Simulation summary

SnS$_2$ [Fd$\bar{3}$m] by SevenNet-0 (machine-learned potential) -> heat of formation -0.38 eV atom⁻¹ [lab value: SnS2 (P-3m1): formation enthalpy -153.55 kJ/mol (298 K)]
HfGe$_3$Si$_2$N$_8$ [Pm] by MACE-MPA-0 (machine-learned potential) -> Hill shear modulus 52.92 GPa, polycrystalline Young's modulus (Hill) 143.7 GPa, isotropic Poisson ratio (VRH) 0.358, longitudinal sound velocity v$_l$ (polycrystalline) 6.705 km/s, aggregate shear-wave velocity V$_S$ 3.157 km/s, Debye temperature from elastic wave velocities 454.4 K
SnPbO$_2$Te [I4mm], at the lattice parameters of PbSnO$_2$Se by GGA-PBEsol -> average nearest-neighbor distance 2.384 Å, average Te-site bond length (12 nearest neighbors) 3.310 Å
Cs2O [R-3m], +4.5% shear strain between [0001] and [1-100] by PET-MAD-S 1.6 (machine-learned potential) -> ΔE vs. the undeformed cell 0.876 meV per atom, tangential stress 0.128 GPa
In2AlGaSb4 [R3m] by GGA-PBE -> V/N 33.3 A^3/atom
ordered Ti$_{0.5}$Hf$_{0.5}$Se$_2$ [P$\bar{6}$m2] by PBE+D3(BJ) -> heat of formation -1.06 eV atom⁻¹
AlRu$_2$Ti [P4/mmm], +1% axial strain in the [001] direction by GGA-PBEsol -> lowest zone-center optical phonon frequency (negative if imaginary) 157.4 cm-1
Hf$_2$N$_2$O [P2$_1$/m] by WC (remark: doubtful: it includes the strain energy of another functional's geometry) -> total energy with respect to the C2/c structure 18.62 meV per atom
ordered InP$_{0.25}$As$_{0.75}$ [R3m], (0001) in-plane biaxial strain of +4.5%, no out-of-plane cell relaxation by GFN1-xTB (tight binding) -> ΔE vs. the undeformed cell 39.94 meV per atom, average in-plane stress (σ$_{xx}$ + σ$_{yy}$)/2 (tensile > 0) 4.641 GPa
Y2Te2S, sheet by GGA-PBE -> heat of formation -1.55 eV atom⁻¹
MgGeO$_2$ [P4mm], under 6 GPa pressure by rev-vdW-DF2 -> unit-cell edge length a 3.758 Å, c lattice constant 10.46 Å, volumetric mass density 4.348 g/cm3, average nearest-neighbor distance 2.010 Å, smallest first-neighbour distance of oxygen 1.918 Å, maximum distance from O to its first-shell neighbors 2.140 Å
In3As2Sb [Cm] by GGA-PBEsol -> V/N 30.3 A^3/atom
BiRuSr$_2$O$_6$ [Fm$\bar{3}$m] by LAK (remark: not the ground state) -> maximum local spin moment 2.298 Bohr magnetons
ZnPbSSe [P3m1] by HSE06@PBE -> calculated smallest direct gap 2.070 eV
inverse Heusler AlCoMn$_2$ by r²SCAN (remark: doubtful) -> V/N 13.0 A^3/atom
RuHfCaSrO$_6$ [I$\bar{4}$] by GGA-PBEsol -> total magnetic moment per atom 0.20 μB per atom
HfZrO4 [P-4m2] by vdW-DF -> lowest zone-center optical phonon frequency (negative if imaginary) 36.18 cm-1
VBr$_2$ [P$\bar{3}$m1], at the lattice parameters of VI$_2$ by PBE+D3(BJ) -> elastic stiffness constant C$_{11}$ 45.03 GPa, elastic stiffness constant C$_{12}$ 3.13 GPa, elastic stiffness constant C$_{13}$ -2.98 GPa, elastic stiffness constant C$_{33}$ -0.97 GPa, elastic stiffness constant C$_{44}$ 2.79 GPa, maximum local spin moment 2.668 Bohr magnetons
cubic NbC by GGA-PBEsol -> bulk elastic modulus 322 GPa [lab value: bulk modulus 300 GPa (room-temperature experiment of Brown et al. 1966)]
ordered SrHf$_{0.5}$Ti$_{0.5}$O$_3$ [Amm2], (100)-plane biaxial strain: -3% by GGA-PBE -> V/N 12.9 A^3/atom
willemite-II Si$_3$N$_4$, (001) in-plane biaxial strain of +3%, no out-of-plane cell relaxation by GGA-PBE (remark: without LO-TO splitting) -> ω$_{max}$(Γ) 841 cm-1 [lab value: unstrained Si3N4 (beta, P63/m): highest zone-centre phonon 1045 cm⁻¹ (ceramic, 300 K, micro-Raman)]
Ga$_3$PAs$_2$ [P6$_3$mc] by PET-OMAD-S (machine-learned potential) -> ΔE relative to the P3m1 ordered structure (33% unlike pairs) -0.149 meV per atom
ordered Ta$_{2.5}$Nb$_{2.5}$Si$_3$ [I$\bar{4}$], (001)-plane biaxial strain: +2.4% by MACE-MPA-0 (machine-learned potential) -> V/N 16.4 A^3/atom
NiAs-type NiTe [P63/mmc] by GGA-PBEsol (remark: doubtful) -> density of states N(E) averaged over approximately E$_F$ ± 0.2 eV 0.578 states/eV per atom
ordered FeCuIn$_{0.5}$Al$_{0.5}$ [P$\bar{6}$m2], at the lattice parameters of Pt$_2$Cu$_2$InAl by GGA-PBE -> average nearest-neighbor distance 2.477 Å, average Fe-site bond length (14 nearest neighbors) 2.849 Å
PtNiGe2 [Pmc21] by GGA-PBE -> density of states N(E) averaged over approximately E$_F$ ± 0.2 eV 0.325 states/eV per atom
NiCuSeTe [Pmm2], at the lattice parameters of CuFeSeTe by GGA-PBE -> density of states N(E) averaged over approximately E$_F$ ± 0.4 eV 0.991 states/eV per atom
ordered Sr$_{0.5}$Ca$_{0.5}$CO$_3$ [Pmc2$_1$], (001)-plane biaxial strain: +2.25% by r2SCAN+D4 -> conduction-band effective mass 1.13 m₀
trigonal Te [P3121] by GGA-PBE -> unit-cell edge length a 4.515 Å, c lattice constant 5.955 Å, volumetric mass density 6.046 g/cm3, average nearest-neighbor distance 2.891 Å, smallest first-neighbour distance of tellurium 2.891 Å, maximum distance from Te to its first-shell neighbors 2.891 Å [lab value: a = 4.46, c = 5.93 Å (A8), density 6.24 g/cm³ (hexagonal-rhombohedral, metallic)]
Sn$_3$HfO$_6$ [P4/mmm], under 4 GPa pressure by GGA-PBEsol -> calculated smallest direct gap 1.736 eV
Hf$_4$CN$_2$ [Cmme], under 10 GPa pressure by r²SCAN -> V/N 12.9 A^3/atom
39R-SiC, (11$\bar{2}$0)-plane biaxial strain: +3% by GGA-PBEsol -> V/N 10.9 A^3/atom [lab value: unstrained SiC (P3m1): volume 10.35 Å³/atom (diffraction)]